Simulation summary

Mg₃Zn₃S₄Te₂ (P3m1) / DFT-r2SCAN / mean atomic volume: 24.2 Å³/atom
SrRhSn (P4/nmm), +2% uniaxial strain along [110] / MACE-MPA-0 (machine-learned potential) / mean atomic volume: 27.5 Å³/atom
BSe (R3̄m) / r²SCAN+D3(BJ) / mean atomic volume: 16.2 Å³/atom
ordered LaTa₀.₅Nb₁.₅Ir₂ (C222) / DFT-r2SCAN / mean atomic volume: 21.3 Å³/atom
ordered Sn₀.₂₅Si₀.₂₅Ge₀.₅ (P4̄m2) / HISS / mean atomic volume: 24.3 Å³/atom
α-SrSiO₃, +0.8% (100) biaxial strain / PET-OMAD-S (machine-learned potential) / mean atomic volume: 14.9 Å³/atom [observed: unstrained SrSiO3 (C2/c): volume 14.87 Å³/atom (293 K, diffraction)]
Sc₂O₃ (P6₃/mmc) / DFT-r2SCAN / mean atomic volume: 12.2 Å³/atom [observed: Sc2O3 (Ia-3): volume 11.89 Å³/atom (296 K, diffraction)]
Pt2Mo-type VNi₂ (Immm), +0.8% (010) biaxial strain / DFT-r2SCAN / mean atomic volume: 11.2 Å³/atom [observed: unstrained VNi2 (Immm): volume 11.57 Å³/atom (diffraction)]
MgVO₃ (Cmcm) / HISS / mean atomic volume: 13.7 Å³/atom [observed: MgVO3 (Cmmm): volume 13.88 Å³/atom (diffraction)]
SrPt₂ZnMg (I4̄m2) / DFT-r2SCAN / mean atomic volume: 20.5 Å³/atom
Cs₂O (Fm3̄m) / DFT-PBEsol / mean atomic volume: 29.6 Å³/atom [observed: Cs2O (R-3m): volume 33.10 Å³/atom (diffraction)]
baddeleyite TiO₂ / mBEEF / mean atomic volume: 9.7 Å³/atom [observed: volume 8.68 Å³/atom (diffraction)]